Simulation summary

Measurements on LiH3O2 (C2/m) find a highest zone-centre phonon of 3570 cm⁻¹ (diffuse-reflectance infrared spectroscopy).
Task: estimate the PET-MAD, harmonic (on a structure that the potential relaxed and DFT didn't) result for LiOH·H2O (Cm).
Answer: lowest optical phonon at Γ (negative if imaginary) by a learned potential 157 cm⁻¹, highest phonon at Γ without the LO shift by a learned potential 3667 cm⁻¹, lowest phonon among the waves that double the cell (negative if imaginary) by a learned potential 73 cm⁻¹, most imaginary phonon (negative, or 0 if there is none) by a learned potential 0 cm⁻¹, top of the phonon spectrum by a learned potential 3683 cm⁻¹ and mean phonon frequency by a learned potential 1012 cm⁻¹

Task: estimate the a learned potential, harmonic, on a structure that the potential relaxed and DFT didn't result for rhombohedral Ag3 S4 Sb1 (R3c, #161).
Answer: lowest optical phonon at Γ (negative if imaginary) by a learned potential 33 cm⁻¹, highest phonon at Γ without the LO shift by a learned potential 386 cm⁻¹, lowest phonon among the waves that double the cell (negative if imaginary) by a learned potential 25 cm⁻¹, most imaginary phonon (negative, or 0 if there is none) by a learned potential 0 cm⁻¹, top of the phonon spectrum by a learned potential 398 cm⁻¹ and mean phonon frequency by a learned potential 170 cm⁻¹